formula; symmetry; method; remark; result; experiment
GaP; P42/mnm; DFT (r2SCAN); -; "arithmetic mean of the Voigt and Reuss shear moduli 42.38 GPa; Hill-averaged Young's modulus 108.3 GPa; second-order elastic constant C11 124.3 GPa; second-order elastic constant C12 61.89 GPa; second-order elastic constant C13 46.71 GPa"; GaP (F-43m): shear modulus 55.3 GPa (isotropic average of measured elastic constants), Young's modulus 142 GPa
SrCd5Se6; C2/m; PET-OMat-S+D3(BJ) (machine-learned potential); -; "arithmetic mean of the Voigt and Reuss shear moduli 28.92 GPa; Hill-averaged Young's modulus 74.70 GPa; highest phonon frequency at q = 0 for the cell used in the calculation 183.5 cm⁻¹; Poisson's ratio (Voigt–Reuss–Hill average) 0.291; polycrystalline longitudinal elastic wave velocity v_l 3.886 km/s; transverse elastic wave velocity in the polycrystal 2.108 km/s"; -
CuAl4; R-3m; PET-OMat-S (machine-learned potential); -; "arithmetic mean of the Voigt and Reuss shear moduli 27.33 GPa; Hill-averaged Young's modulus 74.30 GPa; second-order elastic constant C11 117.5 GPa; second-order elastic constant C12 60.41 GPa; second-order elastic constant C13 77.12 GPa; second-order elastic constant C33 138.9 GPa"; -
SrBa2PbTeSe3; Pm; PET-OMAD-S (machine-learned potential); -; "arithmetic mean of the Voigt and Reuss shear moduli 20.90 GPa; Hill-averaged Young's modulus 53.23 GPa; Poisson's ratio (Voigt–Reuss–Hill average) 0.273; polycrystalline longitudinal elastic wave velocity v_l 3.415 km/s; transverse elastic wave velocity in the polycrystal 1.907 km/s; elastic-constant Debye temperature T_D 195.6 K"; -
YMoN3; Pmc21; PET-OMat-S+D3(BJ) (machine-learned potential); -; "arithmetic mean of the Voigt and Reuss shear moduli 70.44 GPa; Hill-averaged Young's modulus 181.7 GPa; Poisson's ratio (Voigt–Reuss–Hill average) 0.289; polycrystalline longitudinal elastic wave velocity v_l 6.358 km/s; transverse elastic wave velocity in the polycrystal 3.461 km/s; elastic-constant Debye temperature T_D 491.2 K"; -
Ca3Al2O6; I4/mmm; MACE-MPA-0 (machine-learned potential); -; "arithmetic mean of the Voigt and Reuss shear moduli 79.49 GPa; Hill-averaged Young's modulus 200.4 GPa; second-order elastic constant C11 213.1 GPa; second-order elastic constant C12 151.6 GPa; second-order elastic constant C13 64.38 GPa; second-order elastic constant C33 269.9 GPa"; Ca3Al2O6 (Pa-3): Young's modulus 145 GPa
Cs3FBr2; P-3m1; SevenNet-0 (machine-learned potential); -; "arithmetic mean of the Voigt and Reuss shear moduli 4.90 GPa; Hill-averaged Young's modulus 13.39 GPa; second-order elastic constant C11 22.85 GPa; second-order elastic constant C12 16.79 GPa; second-order elastic constant C13 12.23 GPa; second-order elastic constant C33 22.73 GPa"; -
HfZr2GeO8; C2/m; DFT-PBEsol; -; "arithmetic mean of the Voigt and Reuss shear moduli 101.7 GPa; Hill-averaged Young's modulus 263.5 GPa; Poisson's ratio (Voigt–Reuss–Hill average) 0.295; polycrystalline longitudinal elastic wave velocity v_l 7.288 km/s; transverse elastic wave velocity in the polycrystal 3.930 km/s"; -
Ag2PbGeCl6; R3; MACE-MPA-0 (machine-learned potential); -; "arithmetic mean of the Voigt and Reuss shear moduli 4.38 GPa; Hill-averaged Young's modulus 11.84 GPa; second-order elastic constant C11 23.93 GPa; second-order elastic constant C12 15.36 GPa; second-order elastic constant C13 8.64 GPa; second-order elastic constant C33 14.44 GPa"; -
Y2ScAg3O6; C2/m; MACE-MPA-0 (machine-learned potential); -; "arithmetic mean of the Voigt and Reuss shear moduli 31.25 GPa; Hill-averaged Young's modulus 84.82 GPa; Poisson's ratio (Voigt–Reuss–Hill average) 0.357; polycrystalline longitudinal elastic wave velocity v_l 5.056 km/s; transverse elastic wave velocity in the polycrystal 2.384 km/s; elastic-constant Debye temperature T_D 315.9 K"; -
LuScS2BrCl; Pmm2; DFT (LDA); -; "arithmetic mean of the Voigt and Reuss shear moduli 20.85 GPa; Hill-averaged Young's modulus 51.29 GPa; Poisson's ratio (Voigt–Reuss–Hill average) 0.230"; -
CsNO2; Imm2; AM05; doubtful: the cell is unstable against strain in DFT; "arithmetic mean of the Voigt and Reuss shear moduli 4.15 GPa; Hill-averaged Young's modulus 11.56 GPa; Poisson's ratio (Voigt–Reuss–Hill average) 0.394; polycrystalline longitudinal elastic wave velocity v_l 2.794 km/s; transverse elastic wave velocity in the polycrystal 1.167 km/s; elastic-constant Debye temperature T_D 135.5 K"; -
In4N2AsSb; Pmm2; PET-OMAD-S (machine-learned potential); -; "arithmetic mean of the Voigt and Reuss shear moduli 21.98 GPa; Hill-averaged Young's modulus 60.06 GPa; Poisson's ratio (Voigt–Reuss–Hill average) 0.366; estimated Vickers hardness (empirical correlation) 3.319 GPa; polycrystalline longitudinal elastic wave velocity v_l 4.051 km/s; transverse elastic wave velocity in the polycrystal 1.860 km/s"; -
ZrTiAl6; P4/mmm; MACE-MPA-0 (machine-learned potential); -; "arithmetic mean of the Voigt and Reuss shear moduli 64.81 GPa; Hill-averaged Young's modulus 162.8 GPa; second-order elastic constant C11 177.9 GPa; second-order elastic constant C12 78.08 GPa; second-order elastic constant C13 79.18 GPa; second-order elastic constant C33 173.7 GPa"; -
CaSnSe2; R-3m; PET-OMat-S (machine-learned potential); -; "arithmetic mean of the Voigt and Reuss shear moduli 27.75 GPa; Hill-averaged Young's modulus 69.64 GPa; second-order elastic constant C11 79.75 GPa; second-order elastic constant C12 24.53 GPa; second-order elastic constant C13 35.19 GPa; second-order elastic constant C33 77.33 GPa"; -
TaMo3C2N2; P3m1; PET-OMAD-S (machine-learned potential); -; "arithmetic mean of the Voigt and Reuss shear moduli 211.3 GPa; Hill-averaged Young's modulus 523.6 GPa; second-order elastic constant C11 545.2 GPa; second-order elastic constant C12 194.7 GPa; second-order elastic constant C13 208.3 GPa; second-order elastic constant C33 725.4 GPa"; -
Mg2TaN3; C2/m; PET-OMAD-S (machine-learned potential); -; "arithmetic mean of the Voigt and Reuss shear moduli 138.7 GPa; Hill-averaged Young's modulus 333.9 GPa; Poisson's ratio (Voigt–Reuss–Hill average) 0.204; polycrystalline longitudinal elastic wave velocity v_l 7.165 km/s; transverse elastic wave velocity in the polycrystal 4.368 km/s; elastic-constant Debye temperature T_D 659.3 K"; -
Pb2HgSn3Se6; C2/m; MACE-MPA-0 (machine-learned potential); -; "arithmetic mean of the Voigt and Reuss shear moduli 14.59 GPa; Hill-averaged Young's modulus 36.72 GPa; Poisson's ratio (Voigt–Reuss–Hill average) 0.258; polycrystalline longitudinal elastic wave velocity v_l 2.534 km/s; transverse elastic wave velocity in the polycrystal 1.447 km/s; elastic-constant Debye temperature T_D 156.4 K"; -
BaLaNb2O6; P4/mmm; MACE-MPA-0 (machine-learned potential); -; "arithmetic mean of the Voigt and Reuss shear moduli 57.45 GPa; Hill-averaged Young's modulus 156.1 GPa; second-order elastic constant C11 327.6 GPa; second-order elastic constant C12 115.0 GPa; second-order elastic constant C13 104.3 GPa; second-order elastic constant C33 345.9 GPa"; -
HgZnPb2As4; I-4; PET-OMat-S (machine-learned potential); -; "arithmetic mean of the Voigt and Reuss shear moduli 19.45 GPa; Hill-averaged Young's modulus 50.98 GPa; second-order elastic constant C11 59.49 GPa; second-order elastic constant C12 36.82 GPa; second-order elastic constant C13 36.80 GPa; second-order elastic constant C33 63.42 GPa"; -
In2S3; C2/m; DFT (r2SCAN); -; "arithmetic mean of the Voigt and Reuss shear moduli 30.57 GPa; Hill-averaged Young's modulus 75.83 GPa; Poisson's ratio (Voigt–Reuss–Hill average) 0.240; polycrystalline longitudinal elastic wave velocity v_l 4.380 km/s; transverse elastic wave velocity in the polycrystal 2.561 km/s"; -
Ag2CdSnS2Se2; Fmm2; DFT-PBEsol; -; "arithmetic mean of the Voigt and Reuss shear moduli 14.51 GPa; Hill-averaged Young's modulus 40.15 GPa; Poisson's ratio (Voigt–Reuss–Hill average) 0.383; polycrystalline longitudinal elastic wave velocity v_l 3.746 km/s; transverse elastic wave velocity in the polycrystal 1.629 km/s; elastic-constant Debye temperature T_D 186.4 K"; -
W2MoC2Si; Amm2; MACE-MPA-0 (machine-learned potential); -; "arithmetic mean of the Voigt and Reuss shear moduli 64.55 GPa; Hill-averaged Young's modulus 179.7 GPa; Poisson's ratio (Voigt–Reuss–Hill average) 0.392; polycrystalline longitudinal elastic wave velocity v_l 5.587 km/s; transverse elastic wave velocity in the polycrystal 2.354 km/s; elastic-constant Debye temperature T_D 343.8 K"; -
In4AlP3Sb2; Imm2; DFT-PBEsol; -; "arithmetic mean of the Voigt and Reuss shear moduli 27.50 GPa; Hill-averaged Young's modulus 71.21 GPa; Poisson's ratio (Voigt–Reuss–Hill average) 0.295; estimated Vickers hardness (empirical correlation) 4.152 GPa; polycrystalline longitudinal elastic wave velocity v_l 4.378 km/s; transverse elastic wave velocity in the polycrystal 2.361 km/s"; -